First-principles data

Q: What does PBEsol give for CuIn (space group R-3m)?
A: The density of states N(E) averaged over approximately E<sub>F</sub> ± 0.2 eV is 0.401 states/eV per atom.

Task: estimate the PBE result for SnSi<sub>3</sub>C<sub>2</sub>Ge<sub>2</sub> (space group Pmm2) (+2.4% biaxial strain in (100), no Poisson relaxation).
Answer: density of states N(E) averaged over approximately E<sub>F</sub> ± 0.2 eV 0.231 states/eV per atom

Task: estimate the AM05 result for RhFe (space group Pm-3m) (on the lattice of CoFe).
Answer: density of states N(E) averaged over approximately E<sub>F</sub> ± 0.2 eV 1.451 states/eV per atom, average v<sub>F</sub> 3.359 10⁵ m/s, electron spin polarization in an energy window around E<sub>F</sub> -29.49 % and largest single-site spin moment (m<sub>max</sub>) 2.629 μB
Experiment gives unstrained RhFe (Pm-3m) an ordered moment of 3.3 μB (for Fe, in the antiferromagnetic phase, by neutron diffraction).

Task: estimate the PBEsol result for Ni<sub>3</sub>Mn<sub>3</sub>AsP<sub>2</sub> (space group P-6) (remark: not the ground state).
Answer: density of states N(E) averaged over approximately E<sub>F</sub> ± 0.2 eV 0.684 states/eV per atom, electron spin polarization in an energy window around E<sub>F</sub> -46.40 % and largest single-site spin moment (m<sub>max</sub>) 2.476 μB

Task: estimate the PBE result for Al<sub>3</sub>Au<sub>3</sub>Ni<sub>2</sub> (space group P4mm).
Answer: density of states N(E) averaged over approximately E<sub>F</sub> ± 0.2 eV 0.372 states/eV per atom

Q: What does LDA (VWN) give for Zn<sub>2</sub>CaGe<sub>2</sub> (space group P4/nmm)?
A: The density of states N(E) averaged over approximately E<sub>F</sub> ± 0.2 eV is 0.198 states/eV per atom.

Q: What does PBEsol give for Ta2W3C2N3 (space group P3m1) (-0.5% biaxial strain in the (0001) plane)?
A: The density of states N(E) averaged over approximately E<sub>F</sub> ± 0.2 eV is 0.181 states/eV per atom, the strain energy is 1.484 meV/atom and the average of the two in-plane principal stresses (tension taken as positive) is -4.288 GPa.

Q: What does PBEsol give for V<sub>2</sub>STe<sub>2</sub> (space group P-6m2) (+1.8% shear deformation between [1-100] and [11-20]) (remark: doubtful: the average over energy may be far from the value at the Fermi level itself, and can even change the other way)?
A: The density of states N(E) averaged over approximately E<sub>F</sub> ± 0.2 eV is 0.480 states/eV per atom.

Q: What does r2SCAN give for NiPdSi<sub>2</sub> (space group Pmn2<sub>1</sub>) (biaxial ε<sub>∥</sub> = -3%, (100) plane)?
A: The density of states N(E) averaged over approximately E<sub>F</sub> ± 0.2 eV is 0.224 states/eV per atom.

Q: What does LDA+SOC give for TaCu (space group R-3m)?
A: The density of states N(E) averaged over approximately E<sub>F</sub> ± 0.2 eV is 0.828 states/eV per atom.

Task: estimate the PBEsol result for NiRuGe<sub>2</sub> (space group Pmc2<sub>1</sub>) (+2.4% biaxial strain in (001), no Poisson relaxation).
Answer: density of states N(E) averaged over approximately E<sub>F</sub> ± 0.2 eV 0.291 states/eV per atom, strain energy 17.14 meV/atom and average of the two in-plane principal stresses (tension taken as positive) 8.010 GPa

Q: What does PBE give for ordered PbGe<sub>0.5</sub>Si<sub>2.5</sub> (space group Cm) (remark: doubtful)?
A: The density of states N(E) averaged over approximately E<sub>F</sub> ± 0.2 eV is 0.117 states/eV per atom.

Task: estimate the PBE+D3(BJ) result for ordered HfS<sub>1.5</sub>Se<sub>0.5</sub> (space group P3m1) (remark: doubtful).
Answer: density of states N(E) averaged over approximately E<sub>F</sub> ± 0.2 eV 0.112 states/eV per atom

Q: What does LAK give for RuScGe (space group P-62m)?
A: The density of states N(E) averaged over approximately E<sub>F</sub> ± 0.2 eV is 0.225 states/eV per atom.

Task: estimate the PBE result for LaPt2GeSi (space group Pmm2) (+4.5% biaxial strain in the (100) plane).
Answer: density of states N(E) averaged over approximately E<sub>F</sub> ± 0.2 eV 0.570 states/eV per atom, strain energy 45.79 meV/atom and average of the two in-plane principal stresses (tension taken as positive) 7.453 GPa

Task: estimate the vdW-DF-C09 result for WSnS3Se (space group P3m1) (+1% biaxial strain in the (0001) plane).
Answer: density of states N(E) averaged over approximately E<sub>F</sub> ± 0.2 eV 0.279 states/eV per atom

Task: estimate the LDA result for rock-salt ZrC (space group Fm-3m).
Answer: density of states N(E) averaged over approximately E<sub>F</sub> ± 0.2 eV 0.156 states/eV per atom, average v<sub>F</sub> 5.571 10⁵ m/s, direction-averaged Drude plasma frequency 3.150 eV and bulk resistivity × MFP, directional mean 31.53 10⁻¹⁶ Ω m²

Q: What does LAK give for Ge5Si2C3 (space group Cm) (at 4 GPa)?
A: The density of states N(E) averaged over approximately E<sub>F</sub> ± 0.2 eV is 0.215 states/eV per atom.

Q: What does revTPSS give for AlAu<sub>4</sub>Ag (space group P-6m2) (at the lattice parameters of AgAu<sub>4</sub>In)?
A: The density of states N(E) averaged over approximately E<sub>F</sub> ± 0.2 eV is 0.295 states/eV per atom.

Q: What does PBE give for rocksalt columbium carbide (space group Fm-3m) (under an applied pressure of 4.5 GPa)?
A: The density of states N(E) averaged over approximately E<sub>F</sub> ± 0.2 eV is 0.354 states/eV per atom, the average v<sub>F</sub> is 8.276 10⁵ m/s, the direction-averaged Drude plasma frequency is 7.679 eV and the bulk resistivity × MFP, directional mean is 6.980 10⁻¹⁶ Ω m².

Task: estimate the PBEsol result for cubic FeBaO<sub>3</sub> (space group Pm-3m).
Answer: density of states N(E) averaged over approximately E<sub>F</sub> ± 0.2 eV 0.233 states/eV per atom, electron spin polarization in an energy window around E<sub>F</sub> -23.38 %, isotropic shear modulus μ (Hill approximation) 98.52 GPa, Young's modulus (Voigt–Reuss–Hill average) 244.0 GPa, elastic stiffness constant C<sub>11</sub> 254.6 GPa and elastic stiffness constant C<sub>12</sub> 105.9 GPa

Q: What does r2SCAN give for Ti<sub>3</sub>TaSi<sub>4</sub> (space group Pmmm)?
A: The density of states N(E) averaged over approximately E<sub>F</sub> ± 0.2 eV is 0.514 states/eV per atom.

Q: What does PBE give for RuNb2N3 (space group I4/mmm)?
A: The density of states N(E) averaged over approximately E<sub>F</sub> ± 0.2 eV is 0.505 states/eV per atom.

Task: estimate the LDA result for RhPt<sub>7</sub> (space group P4/mmm).
Answer: density of states N(E) averaged over approximately E<sub>F</sub> ± 0.2 eV 1.081 states/eV per atom